Computed values

crystal & symmetry & case & method & result & measured \\
\hline
BF2 & P21/c & under an applied pressure of 1 GPa & HSE06+D3 & a-axis length 4.607 Å; b lattice parameter 6.530 Å; c-axis lattice parameter 6.083 Å; density 2.147 g cm⁻³; mean nearest-neighbour (NN) spacing 1.322 Å; shortest B–neighbor distance in the first coordination shell 1.319 Å & BF2 (P21/c): a = 4.826 Å (single crystal, single-crystal X-ray diffraction, on the paper's own axes); BF2 (monoclinic, P21/c) at ambient pressure: density 1.92 g/cm³ (calculated from unit cell) \\
C2H2N2S2 & Pbca & under an applied pressure of 1.5 GPa & r²SCAN+D3(BJ) & a-axis length 7.686 Å; b lattice parameter 12.78 Å; c-axis lattice parameter 8.356 Å; density 1.913 g cm⁻³; mean nearest-neighbour (NN) spacing 1.284 Å; shortest H–neighbor distance in the first coordination shell 1.042 Å & C2H2N2S2 (Pbca): a = 8.249, b = 13.075, c = 8.623 Å (296 K, diffraction, on the paper's own axes) \\
Cr4Ge2CN & P-3m1 & non-spin-polarized & DFT-r2SCAN & a-axis length 2.933 Å; c-axis lattice parameter 11.84 Å; density 7.139 g cm⁻³; mean nearest-neighbour (NN) spacing 2.119 Å & - \\
Mg2SnSiN4 & I-42m & under an applied pressure of 1.5 GPa & DFT-HSE06 & a-axis length 4.486 Å; c-axis lattice parameter 9.449 Å; density 4.391 g cm⁻³; mean nearest-neighbour (NN) spacing 1.872 Å; shortest Sn–neighbor distance in the first coordination shell 2.072 Å; d_max from Sn to its first coordination shell 2.072 Å & - \\
VCo3 & Pm-3m & - & DFT-r2SCAN & a-axis length 3.477 Å; density 8.996 g cm⁻³; mean nearest-neighbour (NN) spacing 2.459 Å; shortest Co–neighbor distance in the first coordination shell 2.459 Å; d_max from Co to its first coordination shell 2.459 Å & a = 3.564 Å (polycrystal, X-ray diffraction) \\
ZnS2C2Se6F6 & R-3 & under an applied pressure of 4 GPa & r²SCAN+D3(BJ) & a-axis length 5.943 Å; c-axis lattice parameter 27.89 Å; density 4.330 g cm⁻³; mean nearest-neighbour (NN) spacing 1.886 Å; shortest S–neighbor distance in the first coordination shell 1.822 Å; d_max from S to its first coordination shell 1.822 Å & - \\
Mo4SiC2P & P-6m2 & - & DFT-r2SCAN & a-axis length 3.155 Å; c-axis lattice parameter 11.85 Å; density 7.591 g cm⁻³; mean nearest-neighbour (NN) spacing 2.249 Å & - \\
TiCo2Al5 & I4/mmm & - & DFT-r2SCAN & a-axis length 3.880 Å; c-axis lattice parameter 14.36 Å; density 4.618 g cm⁻³; mean nearest-neighbour (NN) spacing 2.472 Å & - \\
VTe3 & Cmcm & under an applied pressure of 1 GPa & r²SCAN+D3(BJ) & a-axis length 3.514 Å; b lattice parameter 13.00 Å; c-axis lattice parameter 8.416 Å; density 7.491 g cm⁻³; mean nearest-neighbour (NN) spacing 2.723 Å; shortest V–neighbor distance in the first coordination shell 2.675 Å & - \\
Ca3FeNb2O9 & P-3m1 & under an applied pressure of 6 GPa & DFT-PBEsol & a-axis length 5.505 Å; c-axis lattice parameter 6.772 Å; density 4.726 g cm⁻³; mean nearest-neighbour (NN) spacing 2.091 Å; shortest Fe–neighbor distance in the first coordination shell 1.950 Å; d_max from Fe to its first coordination shell 1.950 Å & - \\
BaZnSb2 & P4/nmm & - & DFT-r2SCAN & a-axis length 4.470 Å; c-axis lattice parameter 12.18 Å; density 6.091 g cm⁻³; mean nearest-neighbour (NN) spacing 3.057 Å & BaZnSb2 (SrZnBi2 type, I4/mmm): density 6.12 g/cm³ (single crystal, X-ray density, X-ray diffraction) \\
C12H14Ru & P212121 & - & r²SCAN+D3(BJ) & a-axis length 5.847 Å; b lattice parameter 7.880 Å; c-axis lattice parameter 19.67 Å; density 1.901 g cm⁻³; mean nearest-neighbour (NN) spacing 1.125 Å; shortest H–neighbor distance in the first coordination shell 1.081 Å & a = 5.953, b = 7.958, c = 19.791 Å (100 K, diffraction, on the paper's own axes) \\
Ca2LaInSi & I4mm & -0.5% equibiaxial strain in (001) & DFT-r2SCAN & a-axis length 4.647 Å; c-axis lattice parameter 13.65 Å; density 4.078 g cm⁻³; mean nearest-neighbour (NN) spacing 2.955 Å; shortest In–neighbor distance in the first coordination shell 2.611 Å; d_max from In to its first coordination shell 2.611 Å & - \\
NbCo6Si5 & Cmmm & at 6 GPa & DFT-r2SCAN & a-axis length 4.031 Å; b lattice parameter 12.22 Å; c-axis lattice parameter 5.263 Å; density 7.517 g cm⁻³; mean nearest-neighbour (NN) spacing 2.350 Å; mean distance d_avg of the 14 nearest atoms from the Nb site 2.617 Å & - \\
Y2CuAgSe4 & Pm & -2.4% equibiaxial strain in (001) & DFT-r2SCAN & a-axis length 6.441 Å; b lattice parameter 4.050 Å; c-axis lattice parameter 7.365 Å; density 5.749 g cm⁻³; mean nearest-neighbour (NN) spacing 2.548 Å; shortest Ag–neighbor distance in the first coordination shell 2.549 Å & - \\
W4Ru2CoCu & Amm2 & - & DFT-r2SCAN & a-axis length 2.749 Å; b lattice parameter 5.396 Å; c-axis lattice parameter 15.24 Å; density 15.58 g cm⁻³; mean nearest-neighbour (NN) spacing 2.675 Å; shortest Ru–neighbor distance in the first coordination shell 2.683 Å & - \\
Mo5Cr3 & Cmmm & - & DFT-PBEsol & a-axis length 6.058 Å; b lattice parameter 8.569 Å; c-axis lattice parameter 4.271 Å; density 9.524 g cm⁻³; mean nearest-neighbour (NN) spacing 2.601 Å & - \\
RuPd2NiSi4 & Pm & - & DFT-r2SCAN & a-axis length 5.569 Å; b lattice parameter 3.149 Å; c-axis lattice parameter 6.247 Å; density 7.352 g cm⁻³; mean nearest-neighbour (NN) spacing 2.380 Å; cell angle beta (conventional cell) 90.27 ° & - \\
TaMnIr6 & P4/mmm & parallel magnetic moments & DFT-PBEsol & a-axis length 5.438 Å; c-axis lattice parameter 3.830 Å; density 20.37 g cm⁻³; mean nearest-neighbour (NN) spacing 2.689 Å & - \\
Ag2CuIn4 & C2/m & at 1 GPa & DFT-r2SCAN & a-axis length 12.44 Å; b lattice parameter 4.341 Å; c-axis lattice parameter 5.735 Å; density 8.397 g cm⁻³; mean nearest-neighbour (NN) spacing 2.675 Å; shortest Cu–neighbor distance in the first coordination shell 2.637 Å & - \\
Sc2Cu6Ge & C2/m & under an applied pressure of 6 GPa & DFT-r2SCAN & a-axis length 8.426 Å; b lattice parameter 5.163 Å; c-axis lattice parameter 5.752 Å; density 7.310 g cm⁻³; mean nearest-neighbour (NN) spacing 2.414 Å; shortest Sc–neighbor distance in the first coordination shell 2.703 Å & - \\
SrCaBi6 & Cmmm & P4/mmm order & DFT-PBEsol & a-axis length 6.955 Å; b lattice parameter 6.972 Å; c-axis lattice parameter 10.01 Å; density 9.450 g cm⁻³; mean nearest-neighbour (NN) spacing 3.475 Å & - \\
Sn5STe4 & R-3m & - & DFT-r2SCAN & a-axis length 4.431 Å; c-axis lattice parameter 53.99 Å; density 6.165 g cm⁻³; mean nearest-neighbour (NN) spacing 3.108 Å; shortest S–neighbor distance in the first coordination shell 2.964 Å; d_max from S to its first coordination shell 2.964 Å & - \\
C12H24N2S2 & P-1 & under an applied pressure of 1.5 GPa & r²SCAN+D3(BJ) & a-axis length 4.366 Å; b lattice parameter 5.883 Å; c-axis lattice parameter 13.58 Å; density 1.362 g cm⁻³; mean nearest-neighbour (NN) spacing 1.124 Å; shortest S–neighbor distance in the first coordination shell 1.668 Å & - \\
TaCo5 & Cmmm & no spin & DFT-PBEsol & a-axis length 3.540 Å; b lattice parameter 10.59 Å; c-axis lattice parameter 3.532 Å; density 11.93 g cm⁻³; mean nearest-neighbour (NN) spacing 2.429 Å & - \\
MgLa2CoO6 & R-3 & ε_[0001] = +1.6%, uniaxial & DFT-r2SCAN & a-axis length 5.448 Å; c-axis lattice parameter 13.38 Å; density 6.619 g cm⁻³; mean nearest-neighbour (NN) spacing 2.004 Å; shortest Co–neighbor distance in the first coordination shell 1.874 Å; d_max from Co to its first coordination shell 1.874 Å & - \\
GaInPAs & Pmm2 & under an applied pressure of 2 GPa & DFT-HSE06 & a-axis length 4.026 Å; b lattice parameter 4.052 Å; c-axis lattice parameter 5.769 Å; density 5.125 g cm⁻³; mean nearest-neighbour (NN) spacing 2.436 Å; shortest P–neighbor distance in the first coordination shell 2.389 Å & - \\
La3Au3Bi4 & I-43d & - & DFT-HSE06 & a-axis length 10.36 Å; density 11.03 g cm⁻³; mean nearest-neighbour (NN) spacing 2.989 Å; shortest Au–neighbor distance in the first coordination shell 2.911 Å; d_max from Au to its first coordination shell 3.171 Å & - \\
Co4Ni4N & I4/mmm & ε_[001] = +3.6%, uniaxial & DFT-PBEsol & a-axis length 4.938 Å; c-axis lattice parameter 7.455 Å; density 8.853 g cm⁻³; mean nearest-neighbour (NN) spacing 1.989 Å; shortest Ni–neighbor distance in the first coordination shell 1.906 Å; d_max from Ni to its first coordination shell 2.555 Å & - \\
UCdO4 & Cmmm & ε_[001] = +0.8%, uniaxial & DFT-r2SCAN & a-axis length 6.856 Å; b lattice parameter 7.027 Å; c-axis lattice parameter 3.555 Å; density 8.038 g cm⁻³; mean nearest-neighbour (NN) spacing 2.072 Å; shortest U–neighbor distance in the first coordination shell 1.940 Å & UCdO4 (Cmmm): a = 6.849 Å (X-ray powder diffraction, on the paper's own axes) \\
calcium dicarbide (CaC2) & P-1 & - & DFT-PBEsol & a-axis length 3.823 Å; b lattice parameter 3.829 Å; c-axis lattice parameter 3.964 Å; density 2.304 g cm⁻³; mean nearest-neighbour (NN) spacing 1.689 Å; shortest C–neighbor distance in the first coordination shell 1.260 Å & CaC2 (C11 tetragonal, I4/mmm): density 2.22 g/cm³ \\
La2SnO2 & I4/mmm & - & DFT-r2SCAN & a-axis length 4.013 Å; c-axis lattice parameter 14.86 Å; density 5.945 g cm⁻³; mean nearest-neighbour (NN) spacing 2.640 Å & - \\